DFT results

Calculations on TiPbS2Se2 (P3m1) with rev-vdW-DF2 yield a density of 5.684 g/cm³, a mean distance to the nearest neighbour of 2.615 Å, a lattice constant a of 3.684 Å, a lattice constant c of 11.86 Å and a mean distance from the Pb site to its 6 nearest neighbours of 2.734 Å.
With DFT-r2SCAN, we obtain for Zn2CdSb2 (P-3m1, No. 164) a density of 6.696 g/cm³, a mean distance to the nearest neighbour of 2.796 Å, a lattice constant a of 4.325 Å, a lattice constant c of 7.450 Å and a mean distance from the Cd site to its 6 nearest neighbours of 3.080 Å.
Calculations on B2 AlPt (Pm-3m, No. 221) with DFT-r2SCAN yield a density of 12.80 g/cm³, a mean distance to the nearest neighbour of 2.655 Å, a lattice constant a of 3.066 Å and a shortest distance from Pt to another atom of 2.655 Å. When AlPt (P213) is measured, the density is 12.8 g/cm³ (X-ray).
With DFT-PBE, we obtain for CdAg2Li (Fm-3m, No. 225) a density of 7.697 g/cm³, a mean distance to the nearest neighbour of 2.863 Å, a lattice constant a of 6.613 Å and a mean distance from the Cd site to its 8 nearest neighbours of 2.863 Å.
With PBE+D3(BJ), we obtain for ordered PtS1.5Se0.5 (P3m1, No. 156) a density of 8.755 g/cm³, a mean distance to the nearest neighbour of 2.423 Å, a lattice constant a of 3.628 Å, a lattice constant c of 9.407 Å and a mean distance from the Pt site to its 6 nearest neighbours of 2.429 Å.
Calculations on FeCaH3 (Pm-3m, No. 221) with DFT-PBEsol yield a density of 3.964 g/cm³, a mean distance to the nearest neighbour of 1.874 Å, a lattice constant a of 3.461 Å and a mean distance from the Fe site to its 6 nearest neighbours of 1.730 Å.
With DFT-PBE, we obtain for PdNi3Si4 (Pm) a density of 6.324 g/cm³, a mean distance to the nearest neighbour of 2.321 Å, a lattice constant a of 5.311 Å, a lattice constant b of 3.374 Å, a lattice constant c of 5.785 Å and a β of the conventional cell of 90.26 °.
Calculations on Cu2MnSnTe4 (I-42m) with DFT-PBEsol yield a density of 5.998 g/cm³, a mean distance to the nearest neighbour of 2.592 Å, a lattice constant a of 6.079 Å, a lattice constant c of 12.15 Å and a mean distance from the Te site to its 4 nearest neighbours of 2.637 Å. Experimentally, it has a = 6.049, c = 12.098 Å (tetragonal).
With DFT-r2SCAN, we obtain for CaBe3O4 (I-42m, No. 121) a density of 3.136 g/cm³, a mean distance to the nearest neighbour of 1.736 Å, a lattice constant a of 4.417 Å, a lattice constant c of 7.118 Å and a mean distance from the Ca site to its 4 nearest neighbours of 2.154 Å.
Calculations on AgAlO2 (P4/mmm) with r²SCAN+D3(BJ) yield a density of 5.787 g/cm³, a mean distance to the nearest neighbour of 1.997 Å, a lattice constant a of 3.607 Å, a lattice constant c of 3.679 Å and a mean distance from the Al site to its 4 nearest neighbours of 1.804 Å.
Calculations on SnW3S8 (Imm2, No. 44) with PBE+D3(BJ) yield a density of 6.846 g/cm³, a mean distance to the nearest neighbour of 2.428 Å, a lattice constant a of 3.233 Å, a lattice constant b of 23.95 Å, a lattice constant c of 5.807 Å and a mean distance from the W site to its 6 nearest neighbours of 2.428 Å.
Calculations on Y3V3Tl2C2 (P-4m2) with DFT-PBE (remark: doubtful) yield a density of 7.504 g/cm³, a mean distance to the nearest neighbour of 2.393 Å, a lattice constant a of 4.606 Å, a lattice constant c of 8.891 Å and a mean distance from the Y site to its 2 nearest neighbours of 2.351 Å.
Calculations on Zn5S3SeTe (C222_1, No. 20) with DFT-PBEsol yield a density of 4.893 g/cm³, a mean distance to the nearest neighbour of 2.379 Å, a lattice constant a of 5.560 Å, a lattice constant b of 27.63 Å and a lattice constant c of 5.564 Å.
Calculations on CrNaRb2F6 (Fm-3m, No. 225) with DFT-PBE yield a density of 3.809 g/cm³, a mean distance to the nearest neighbour of 2.201 Å, a lattice constant a of 8.562 Å and a mean distance from the Na site to its 6 nearest neighbours of 2.338 Å. In experiments on it, a = 8.418 Å (diffraction).
With DFT-PBE, we obtain for ordered Ga0.25Sc0.75N (Pmm2, No. 25) a density of 4.141 g/cm³, a mean distance to the nearest neighbour of 2.081 Å, a lattice constant a of 3.627 Å, a lattice constant b of 4.521 Å, a lattice constant c of 6.373 Å and a mean distance from the Sc site to its first shell of neighbours of 2.149 Å.
Calculations on MnO2 (I4_1/amd, No. 141) with DFT-PBE (remark: not the ground state) yield a density of 4.548 g/cm³, a mean distance to the nearest neighbour of 1.891 Å, a lattice constant a of 3.747 Å, a lattice constant c of 9.042 Å and a shortest distance from Mn to another atom of 1.891 Å. Experiment gives MnO2 (pyrolusite, P42/mnm) a density of 5.234 g/cm³ (X-ray).
Calculations on Hf2SrBaO6 (P4/mmm, No. 123) with DFT-PBEsol yield a density of 7.925 g/cm³, a mean distance to the nearest neighbour of 2.234 Å, a lattice constant a of 4.141 Å, a lattice constant c of 8.282 Å and a mean distance from the Hf site to its 6 nearest neighbours of 2.071 Å.
With DFT-PBEsol, we obtain for NbLiF3 (R-3, No. 148) a density of 4.965 g/cm³, a mean distance to the nearest neighbour of 1.955 Å, a lattice constant a of 4.672 Å, a lattice constant c of 16.65 Å and a mean distance from the Nb site to its 6 nearest neighbours of 2.180 Å.
Calculations on TiNb3 (P2/m) with DFT-PBEsol yield a density of 7.890 g/cm³, a mean distance to the nearest neighbour of 2.795 Å, a lattice constant a of 2.809 Å, a lattice constant b of 4.569 Å, a lattice constant c of 5.431 Å and a β of the conventional cell of 99.56 °.
With DFT-PBEsol, we obtain for Li2PtGa (F-43m) (+3% biaxial strain in the (110) plane) a density of 8.199 g/cm³, a mean distance to the nearest neighbour of 2.585 Å, a shortest distance from Pt to its first shell of neighbours of 2.598 Å, a longest distance from Pt to its first shell of neighbours of 2.678 Å and a strain normal to the (110) plane of -2.233 %.
With DFT-PBEsol, we obtain for Ga2AlP3 (I-4m2) a density of 3.550 g/cm³, a mean distance to the nearest neighbour of 2.358 Å, a lattice constant a of 3.856 Å, a lattice constant c of 16.32 Å and a mean distance from the P site to its 4 nearest neighbours of 2.359 Å.
Calculations on TiCaO3 (P4mm, No. 99) with DFT-PBEsol yield a density of 3.881 g/cm³, a mean distance to the nearest neighbour of 1.975 Å, a lattice constant a of 3.812 Å, a lattice constant c of 4.002 Å and a mean distance from the Ca site to its 12 nearest neighbours of 2.767 Å. In the lab, TiCaO3 (orthorhombic phase II, Pnma) shows a density of 4.1 g/cm³ (298 K).
With DFT-PBE, we obtain for Au2CuSb2 (I4/mmm, No. 139) a density of 10.41 g/cm³, a mean distance to the nearest neighbour of 2.902 Å, a lattice constant a of 3.792 Å, a lattice constant c of 15.56 Å and a mean distance from the Cu site to its 16 nearest neighbours of 3.572 Å.
Calculations on CuBi2O4 (I4/mmm, No. 139) with DFT-PBE yield a density of 9.149 g/cm³, a mean distance to the nearest neighbour of 2.199 Å, a lattice constant a of 3.969 Å, a lattice constant c of 12.57 Å and a mean distance from the Bi site to its 4 nearest neighbours of 2.361 Å. As measured, CuBi2O4 (kusachiite, P4/ncc) has a density of 8.64 g/cm³ (X-ray density).
Calculations on AlSb (F-43m) with DFT-r2SCAN yield a density of 4.178 g/cm³, a mean distance to the nearest neighbour of 2.678 Å, a lattice constant a of 6.184 Å and a mean distance from the Sb site to its 4 nearest neighbours of 2.678 Å. Experimentally, it has a density of 4.18 g/cm³ (solid at its melting point) and a = 6.14 Å (zincblende, 298 K).
Calculations on ZnZr2 (I4/mmm, No. 139) with DFT-PBEsol yield a density of 6.959 g/cm³, a mean distance to the nearest neighbour of 2.886 Å, a lattice constant a of 3.257 Å, a lattice constant c of 11.15 Å and a mean distance from the Zn site to its 12 nearest neighbours of 3.010 Å. When ZnZr2 (I4/mmm) is measured, a = 3.3, c = 11.26 Å (MoSi2 type).
Calculations on Mo2HfN3 (C2/m, No. 12) (C2/m ordering, 50% unlike pairs) with DFT-PBE yield a density of 10.64 g/cm³, a mean distance to the nearest neighbour of 2.182 Å, a lattice constant a of 12.60 Å, a lattice constant b of 2.966 Å, a lattice constant c of 7.620 Å and a β of the conventional cell of 115.3 °.
Calculations on BTaO4 (I4_1/amd, No. 141) with DFT-r2SCAN yield a density of 8.003 g/cm³, a mean distance to the nearest neighbour of 1.564 Å, a lattice constant a of 6.223 Å, a lattice constant c of 5.482 Å and a mean distance from the Ta site to its 8 nearest neighbours of 2.070 Å. As measured, it has a density of 7.86 g/cm³ (behierite) and a = 6.213, c = 5.486 Å (diffraction).
With DFT-PBEsol, we obtain for PbNbSr2O6 (P4/mmm, No. 123) a density of 6.486 g/cm³, a mean distance to the nearest neighbour of 2.206 Å, a lattice constant a of 4.166 Å, a lattice constant c of 8.428 Å and a mean distance from the Pb site to its 6 nearest neighbours of 2.155 Å.
With DFT-PBEsol, we obtain for ordered Pd2Ge0.5Si0.5 (C2/m, No. 12) a density of 9.331 g/cm³, a mean distance to the nearest neighbour of 2.446 Å, a lattice constant a of 6.922 Å, a lattice constant b of 4.090 Å, a lattice constant c of 6.949 Å and a β of the conventional cell of 107.8 °.
Calculations on TiHfSi4 (F222) with DFT-PBE yield a density of 6.131 g/cm³, a mean distance to the nearest neighbour of 2.595 Å, a lattice constant a of 4.944 Å, a lattice constant b of 8.479 Å, a lattice constant c of 8.754 Å and a mean distance from the Hf site to its 10 nearest neighbours of 2.758 Å.
With DFT-PBEsol, we obtain for FeSr3N3 (P6_3/m, No. 176) a density of 4.648 g/cm³, a mean distance to the nearest neighbour of 2.115 Å, a lattice constant a of 7.525 Å, a lattice constant c of 5.256 Å and a mean distance from the Sr site to its 6 nearest neighbours of 2.745 Å.